Computed values

Calculations on FeGa$_3$ (P4$_2$/mnm) (-1.2% biaxial strain in the (001) plane) with r2SCAN yield a computed band gap of 0.6 eV. With PBE, we obtain for Na$_4$Co$_4$PAs$_3$ (Pmm2) (remark: doubtful: it includes the strain energy of another functional's geometry) an energy of formation of -0.4 eV per atom. With PBEsol, we obtain for CaLiBi (P4/nmm) a hole mass (harmonic mean over directions) of 0.163 m_e, a shear modulus (Hill average) of 24.91 GPa, a Young's modulus (Hill average) of 60.24 GPa, an elastic constant C11 of 77.65 GPa and an elastic constant C12 of 12.71 GPa. With PET-MAD-S 1.6 (machine-learned potential), we obtain for CdPbP2 (R3m) a lowest optical phonon at the zone centre (negative if imaginary) of 40.94 cm⁻¹. With r2SCAN, we obtain for AgO (P4$_2$/mmc) (-0.8% biaxial strain in the (001) plane) (remark: without LO-TO splitting) a top optical phonon of 472 cm⁻¹. Calculations on Zr$_2$VNb$_2$N$_5$ (R3m) with WC yield an energy of formation of -1.7 eV per atom. With r2SCAN, we obtain for RuNiCu$_2$ (Cm) (+2% biaxial strain in the (100) plane) a computed band gap of 0.0 eV. Calculations on AlH$_3$ (R$\bar{3}$c) (-0.8% biaxial strain in the (0001) plane) with PBE (remark: doubtful) yield a hole mass (harmonic mean over directions) of 2.849 m_e. Calculations on CrNiB8 (C2/m) with r2SCAN yield a density of states within about 0.2 eV of the Fermi level of 0.277 states/eV per atom, a spin polarisation near the Fermi level of 1.54 % and a largest spin moment on one atom of 0.677 μB. With r2SCAN, we obtain for SnPbGe$_2$ (Pmm2) (remark: doubtful: it includes the strain energy of another functional's geometry) an energy of formation of 0.4 eV per atom. With PET-OMat-S (machine-learned potential), we obtain for LaRu$_3$Pb$_2$ (P6/mmm) a shear modulus (Hill average) of 48.29 GPa, a Young's modulus (Hill average) of 127.7 GPa, an elastic constant C11 of 160.4 GPa, an elastic constant C12 of 88.90 GPa, an elastic constant C13 of 89.92 GPa and an elastic constant C33 of 239.8 GPa. Experimentally, Ge (Fd-3m) has a volume of 22.63 Å³/atom (diffraction). With GFN1-xTB (tight binding), we obtain for R8 Ge (R$\bar{3}$) a volume of 22 Å³ per atom. Calculations on GaAl$_3$P$_3$As (Cm) with PBEsol+D3(BJ) (remark: doubtful) yield a mean electron mass of 0.33 electron masses. With PBEsol, we obtain for Ti3Co3GeSi2 (P-62m) (remark: without LO-TO splitting) a top optical phonon of 439 cm⁻¹. With PBEsol, we obtain for Pb$_4$SnSe$_5$ (R$\bar{3}$m) (+0.5% biaxial strain in the (0001) plane) a volume of 28 Å³ per atom. Experiment gives SiC (cubic, F-43m) a smallest direct gap of 6.0 eV (300 K). With RPBE+D3, we obtain for moissanite-6H (SiC) a computed smallest direct gap of 3.202 eV. Calculations on LaSc$_2$S$_4$I (P4/mmm) with HSE06 yield a computed band gap of 1.5 eV. Measurements on LiTaO3 (R3c) find a formation enthalpy of -1416 kJ/mol (rhombohedral, powder, 298 K, oxide melt solution calorimetry with thermochemical cycle). With r2SCAN, we obtain for ferroelectric LiTaO3 (R3c) an energy of formation of -2.9 eV per atom. With PBE, we obtain for BaTaO$_3$ (Pm$\bar{3}$m) a Poisson's ratio (Hill average) of 0.275, a longitudinal speed of sound in a polycrystal of 5.897 km/s, a transverse speed of sound in a polycrystal of 3.284 km/s and an elastic Debye temperature of 452.5 K. With r2SCAN, we obtain for Sr$_3$FeO$_4$F (I4/mcm) a net moment of 0.0 μB per atom. With PBEsol, we obtain for cubic GeTiO$_3$ a volume of 11 Å³ per atom. With rigid-ion Morse (force field), we obtain for ordered Sn$_{0.5}$Ge$_{0.5}$O$_2$ (Cmmm) (+1.5% shear strain between [100] and [001]) an energy relative to the unstrained cell of 1.585 meV/atom and a shear stress of 3.183 GPa. With r2SCAN, we obtain for La2Pd3IrSi4 (P4mm) a density of states within about 0.2 eV of the Fermi level of 0.492 states/eV per atom. Calculations on Ni$_3$Zn$_3$Ge$_2$ (Pm) with PET-OMat-S (machine-learned potential) (remark: without LO-TO splitting) yield a top optical phonon of 230 cm⁻¹. With PBEsol, we obtain for Na2ScBiSb (P4/nmm) (at 2 GPa) a lattice constant a of 4.170 Å, a lattice constant c of 16.14 Å, a density of 4.990 g/cm³, a mean distance to the nearest neighbour of 2.983 Å, a shortest distance from Bi to its first shell of neighbours of 2.974 Å and a longest distance from Bi to its first shell of neighbours of 3.338 Å. Calculations on Heusler LuCu2In (Fm-3m) with PBEsol (remark: without LO-TO splitting) yield a top optical phonon of 174 cm⁻¹. With PBE, we obtain for PtPd$_2$NiGe$_4$ (Pm) (+1% biaxial strain in the (001) plane) a density of states within about 0.2 eV of the Fermi level of 0.310 states/eV per atom, an energy relative to the unstrained cell of 1.662 meV/atom and a mean in-plane stress, positive in tension of 1.680 GPa. With HSE06, we obtain for monoclinic Bi₄SSeTe₄ (C2/m, No. 12) (at 8 GPa) (remark: doubtful: the gap is so narrow that the bands may be crossed or inverted) a computed band gap of 0.1 eV. Calculations on MnFePtNi$_9$ (P4mm) with PET-OMat-S (machine-learned potential) (remark: without LO-TO splitting) yield a top optical phonon of 278 cm⁻¹. Calculations on Ca$_2$Cd$_2$AlAs (P$\bar{6}$) with PET-OMat-S (machine-learned potential) yield an energy of formation of -0.5 eV per atom. In experiments on unstrained TiO2 (P42/mnm), the volume is 10.39 Å³/atom (diffraction). Calculations on TiO$_2$(B) (C2/m) (-0.75% uniaxial strain along [010]) with PBEsol yield a volume of 12 Å³ per atom. Calculations on fcc Ca (Fm-3m) with PBE yield a density of states within about 0.2 eV of the Fermi level of 1.286 states/eV per atom, a Drude plasma energy (mean over directions) of 4.583 eV and a resistivity times mean free path, ρλ (mean over directions) of 11.50 10⁻¹⁶ Ω m².